| formula | space group | system | method | remark | result | measured |
|---|---|---|---|---|---|---|
| VNi2Al | P4/mmm | +2% biaxial strain in the (001) plane, other dimensions held | DFT-r2SCAN | - | electronic density of states near the Fermi level (within about 0.2 eV) 0.943 states/eV per atom; average vF 3.192 10⁵ m/s; strain energy 11.37 meV per atom; ⟨σ∥⟩ (tension positive) 7.416 GPa | - |
| YAg2AsO4 | P2/m | on the lattice of Na2YAsO4 | DFT-r2SCAN | - | electronic density of states near the Fermi level (within about 0.2 eV) 0.025 states/eV per atom | - |
| Cu4IrNb | F-43m | - | PBEsol+SOC | - | electronic density of states near the Fermi level (within about 0.2 eV) 0.236 states/eV per atom | - |
| Ni2PdB | Cmcm | +1% biaxial strain in the (001) plane | r2SCAN-L | - | electronic density of states near the Fermi level (within about 0.2 eV) 0.638 states/eV per atom | - |
| CoTiGe | P-62m | - | DFT-PBEsol | - | electronic density of states near the Fermi level (within about 0.2 eV) 0.814 states/eV per atom; spin polarisation near the Fermi level 5.99 %; arithmetic mean of the Voigt and Reuss shear moduli 88.79 GPa; VRH Young's modulus 230.3 GPa; C11 295.8 GPa; C12 117.7 GPa | - |
| TaCo | Pm-3m | - | DFT-PBEsol | not the ground state; doubtful | electronic density of states near the Fermi level (within about 0.2 eV) 1.234 states/eV per atom | - |
| Ag4TeO5 | I4 | - | DFT-PBEsol | - | electronic density of states near the Fermi level (within about 0.2 eV) 0.356 states/eV per atom | - |
| PtCoMnHf | Pmmm | -1% biaxial strain in the (001) plane | DFT-PBEsol | - | electronic density of states near the Fermi level (within about 0.2 eV) 0.598 states/eV per atom; average vF 3.763 10⁵ m/s; spin polarisation near the Fermi level -66.53 %; largest local magnetic moment (spin contribution) 3.119 Bohr magnetons; strain energy 2.624 meV per atom; ⟨σ∥⟩ (tension positive) -3.077 GPa | - |
| CeCoSi | P4/nmm | - | DFT (LDA) | - | electronic density of states near the Fermi level (within about 0.2 eV) 2.311 states/eV per atom; spin polarisation near the Fermi level 56.12 %; largest local magnetic moment (spin contribution) 0.478 Bohr magnetons | - |
| LaAu2Li2 | I4/mmm | -1.6% biaxial strain in the (001) plane | WC | - | electronic density of states near the Fermi level (within about 0.2 eV) 0.487 states/eV per atom | - |
| Ta2MoSe3Te3 | P3m1 | - | r2SCAN+rVV10 | - | electronic density of states near the Fermi level (within about 0.2 eV) 0.530 states/eV per atom | - |
| PtBaSi3 | I4mm | -4.5% biaxial strain in the (001) plane, other dimensions held | DFT-PBEsol | - | electronic density of states near the Fermi level (within about 0.2 eV) 0.281 states/eV per atom; strain energy 65.13 meV per atom; ⟨σ∥⟩ (tension positive) -13.44 GPa | - |
| YGaGe | P63/mmc | - | DFT-PBEsol | - | electronic density of states near the Fermi level (within about 0.2 eV) 0.284 states/eV per atom; arithmetic mean of the Voigt and Reuss shear moduli 35.49 GPa; VRH Young's modulus 92.74 GPa; C11 130.1 GPa; C12 94.96 GPa; C13 40.46 GPa | - |
| Ni5Mn4 | I4/mmm | - | DFT-HSE06 | not the ground state; doubtful | electronic density of states near the Fermi level (within about 0.2 eV) 0.506 states/eV per atom | - |
| Nb2Ti3Mo4 | P-3m1 | - | HISS | - | electronic density of states near the Fermi level (within about 0.2 eV) 0.745 states/eV per atom | - |
| Al2Cr3NbC2 | P3m1 | - | DFT-r2SCAN | - | electronic density of states near the Fermi level (within about 0.2 eV) 0.640 states/eV per atom; arithmetic mean of the Voigt and Reuss shear moduli 136.9 GPa; VRH Young's modulus 332.5 GPa; C11 367.0 GPa; C12 92.18 GPa; C13 118.9 GPa | - |
| Ag3Nb | Pm-3m | - | WC | - | electronic density of states near the Fermi level (within about 0.2 eV) 2.161 states/eV per atom; average vF 1.849 10⁵ m/s | - |
| IrBa2O6 | Fm-3m | - | MS-PBEl | - | electronic density of states near the Fermi level (within about 0.2 eV) 0.697 states/eV per atom | - |
| CuPt4Co3 | P4/mmm | - | HSE03 | - | electronic density of states near the Fermi level (within about 0.2 eV) 0.413 states/eV per atom; spin polarisation near the Fermi level -40.52 %; largest local magnetic moment (spin contribution) 2.470 Bohr magnetons | - |
| Ga2Zn2Y | P4/nmm | - | DFT-r2SCAN | doubtful | electronic density of states near the Fermi level (within about 0.2 eV) 0.214 states/eV per atom | - |
| Al2Ni | C2/m | +1.5% biaxial strain in the (100) plane, other dimensions held | DFT-r2SCAN | - | electronic density of states near the Fermi level (within about 0.2 eV) 0.377 states/eV per atom; strain energy 5.326 meV per atom; ⟨σ∥⟩ (tension positive) 4.278 GPa | - |
| triiron silicide | Fm-3m | -1.2% uniaxial strain along [001] | DFT-PBEsol | - | electronic density of states near the Fermi level (within about 0.2 eV) 0.919 states/eV per atom; average vF 2.040 10⁵ m/s; spin polarisation near the Fermi level 15.68 %; largest local magnetic moment (spin contribution) 2.476 Bohr magnetons; strain energy 0.933 meV per atom; uniaxial stress (+ tensile, − compressive) -2.186 GPa | unstrained Fe3Si (Fm-3m): ordered moment 1.2 μB (for Fe) |
| Mo3WTa | Cm | -1.2% biaxial strain in the (001) plane | DFT-PBEsol | - | electronic density of states near the Fermi level (within about 0.2 eV) 0.468 states/eV per atom; strain energy 6.026 meV per atom; ⟨σ∥⟩ (tension positive) -4.877 GPa | - |
| TiCuPtAl | F-43m | - | SOGGA11 | - | electronic density of states near the Fermi level (within about 0.2 eV) 0.426 states/eV per atom; average vF 2.634 10⁵ m/s | - |